First-principles data

formula; symmetry; case; measured; functional; remark; result
Sr₂Au₃Al₄As; P4̄m2; -; -; optB88-vdW; doubtful: it includes the strain energy of another functional's geometry; formation energy from the elements -0.71 eV atom⁻¹
rock-salt NbC; Fm-3m; -; volume = 11.16 Å³/atom (diffraction); HSE06; -; average volume per atom 11.0 A^3/atom
TiNiIn; P6₃/mmc; -; -; MACE-MPA-0 (machine-learned potential); -; average volume per atom 15.7 A^3/atom
KNaNbCl2Br4; C2/m; 2 + 2 superlattice; -; PBEsol+DMFT; -; calculated band gap E_g 0.00 eV
ZrPtSi₂; Cmcm; -; -; HSEsol; -; D(E) averaged from about 0.4 eV below to about 0.4 eV above E_F 0.183 states/eV per atom
Ta2NiIrP2; P21/m; 4 + 4 superlattice; -; MACE-MPA-0 (machine-learned potential); -; "polycrystalline shear modulus in the Voigt-Reuss-Hill approximation 69.86 GPa; isotropic Young's modulus in the Voigt–Reuss–Hill (VRH) scheme 192.8 GPa; ν_VRH 0.380; isotropic aggregate V_P 5.163 km s⁻¹; polycrystalline transverse sound velocity 2.271 km s⁻¹; Debye temperature derived from elastic moduli 318.3 K"
LiCa₂CuO₄; P4/mmm; -; -; SevenNet-l3i5 (machine-learned potential); -; average volume per atom 11.7 A^3/atom
Tb₂CuInC; P4/mmm; -; -; MVS; -; net magnetization 2.52 μ_B/atom
Ca₂Pt₂Cd; Immm; -; -; r2SCAN-L; -; D(E) averaged from about 0.4 eV below to about 0.4 eV above E_F 0.400 states/eV per atom
Ni₃Sn; P6₃/mmc; -; -; LAK; doubtful: the average over energy may be far from the value at the Fermi level itself, and can even change the other way; D(E) averaged from about 0.4 eV below to about 0.4 eV above E_F 0.795 states/eV per atom
Mg4Ta2Pd3Pt3; Pmma; 2 + 2 superlattice; -; LDA; -; D(E) averaged from about 0.4 eV below to about 0.4 eV above E_F 0.448 states/eV per atom
zinc-blende boron phosphide; -; -; refractive index = 3.34 (at 458 nm, 298 K, Brewster angle); PBEsol; -; "energy at which optical absorption first reaches 10 per micrometre 3.482 eV; R(589 nm) 28.85 %; refractive index at 589 nm 3.321; extinction coefficient at 589 nm 0.000; refractive index at 193 nm 2.575; extinction coefficient at 193 nm 3.844"
LaZrCo2SiGe; P2/m; 1 + 1 superlattice; -; v2-sregTM; -; calculated band gap E_g 0.00 eV
MoWPt₄; Pmmm; (1+1) SL; -; revTPSS; -; D(E) averaged from about 0.4 eV below to about 0.4 eV above E_F 0.559 states/eV per atom
NiPtZn₆; P4/mmm; (1+1) SL; -; PBEsol+DMFT; -; calculated band gap E_g 0.00 eV
Rb₂Al₂AsP; P2/c; (2+2) SL; -; MS1; -; CBM effective mass 0.44 m₀
Ir₄Rh; I4/m; -; -; PBEsol+DMFT; -; "max. long-lived d moment (PM state) 0.093 μB; max. instantaneous d moment 1.282 μB; m*/m_band 1.038"
zinc-blende CdSe; F-43m; -; band gap = 1.7 eV (zincblende, 300 K); HSE06; -; calculated band gap E_g 1.17 eV
TiNbCu₄Al₂; P4/mmm; (1+1) SL; -; PBEsol+DMFT; -; calculated band gap E_g 0.00 eV
Rb₂CuAuC₄; P4/mmm; (2+2) SL; -; PET-MAD-S 1.6 (machine-learned potential); -; average volume per atom 25.5 A^3/atom
AlB2-type magnesium diboride; P6/mmm; -; formation enthalpy = -13.3 kcal/mol (298 K); TM; -; formation energy from the elements -0.15 eV atom⁻¹
CaIrPtGe₂; P4/nmm; -; -; r2SCAN; -; "density 10.40 g/cm^3; average nearest-neighbor distance 2.635 Å; a 4.185 Å; c-axis lattice parameter 10.44 Å; average distance between Ge and its 4 nearest neighbours 2.495 Å"
PdPtTe₂; P6̄m2; (2+2) SL; -; r2SCAN; -; average volume per atom 21.8 A^3/atom
CaRu₂Ni₃; P6/mmm; -; -; OFR2; -; "D(E) averaged from about 0.4 eV below to about 0.4 eV above E_F 1.337 states/eV per atom; spin polarization ratio near the Fermi energy -26.17 %; maximum local spin moment 0.730 μB"